First-principles data

1. CdMn<sub>2</sub>SiO<sub>6</sub> [P-3m1, trigonal]: DFT-PBE (remark: not the ground state) largest spin moment on one atom 2.988 μB
2. Mn5Rh6CoC3 [Pmma]: DFT-PBE largest spin moment on one atom 3.750 μB
3. rutile FeF2 [P42/mnm], +1% biaxial strain in the (001) plane: WC largest spin moment on one atom 3.766 μB [lab value: unstrained FeF2 (rutile, P42/mnm): ordered moment 4.05 μB (powder, for Fe, neutron diffraction)]
4. CdCoSeTe [Cm, monoclinic], on the lattice of CdMnSeTe: DFT-HSE06 largest spin moment on one atom 2.494 μB